ZrGa₃ (#139), (1 0 0)-oriented surface, 9.7 Å film by vdW-DF-cx → workfunction 4.31 eV
Ag3Cd (P63/mmc), (0001) surface, 7.1 Å film by DFT (PBE) → workfunction 4.25 eV
carbon (#166), 2D sheet, 1 layer by DFT-LDA (remark: doubtful) → workfunction 4.65 eV; vs lab value: C (graphene monolayer, P63/mmc): work function = 4.4 eV (monolayer, UPS)
germanium antimonide (#225), (0 0 1)-oriented surface, 5.7 Å film by DFT-LDA → workfunction 4.79 eV
Ru₃Ga (#194), (0001)-oriented surface, 10.8 Å film by DFT (PBE) → workfunction 4.73 eV
CoNiCuAl₃ (#38), (0 1 0)-oriented surface, 4.1 Å film by r2SCAN meta-GGA → workfunction 4.81 eV
Mo₂Se₂TeS, 2D sheet by DFT (PBE) → workfunction 4.93 eV
TiAlC₂ (#166), (101̄0)-oriented surface, 3.6 Å film by DFT (PBE) → workfunction 4.04 eV
Au₂InGa₂ (#194), (0001)-oriented surface, 6.6 Å film by DFT (PBE) → workfunction 4.08 eV
HfTaC2 (P4/mmm), (110) surface, 4.5 Å film by optB88-vdW → workfunction 3.31 eV
GaSe, neutral Ga vacancy in a sheet, under -0.8% of biaxial strain in its plane, 36-atom cell by DFT (PBEsol) → workfunction 5.70 eV
PbGe (#156), (112̄0)-oriented surface, 7.8 Å film by AM05 → workfunction 3.85 eV
WGeSi, (010) surface slab, about 8 Å thick ({001} on the underlying tetragonal axes) by r2SCAN+rVV10 → workfunction 4.50 eV
nickel monophosphide (#61), (0 1 0)-oriented surface, 3.4 Å film by DFT (PBE) → workfunction 5.22 eV
SbTiO3 (R3m), (11-20) surface, 5.6 Å film by DFT-LDA (remark: doubtful) → workfunction 3.46 eV
Au₄Ag (#12), (0 0 1)-oriented surface, 6.1 Å film by PBE+D3 → workfunction 4.96 eV
ordered Pb₂Si₀.₅Ge₀.₅ (#123), (1 0 1)-oriented surface, 16.6 Å film by PW91 → workfunction 3.73 eV
MoPt2-type VPt₂, (0 1 0)-oriented surface, 7.6 Å film by DFT (PBE) → workfunction 4.43 eV
Ge₂MnTe₄ (#160), 2D sheet, 1 layer by rev-vdW-DF2 → workfunction 4.85 eV
ordered Sn₀.₅Ge₀.₅ (#166), (0001)-oriented surface, 21.2 Å film, hydrogen-capped by PW91 → workfunction 4.51 eV
ZrTa₂ (#139), (1 0 0)-oriented surface, 8.4 Å film by WC → workfunction 3.01 eV
BiSbSTe2, Pb substituting for Bi in a sheet, 1 in 4 by DFT (PBEsol) → workfunction 5.30 eV
Nb2W2S4Te3Se, sheet by DFT (PBE) → workfunction 5.64 eV
TaFeP (#62), (0 0 1)-oriented surface, 3.4 Å film by DFT (PBEsol) (remark: doubtful) → workfunction 4.08 eV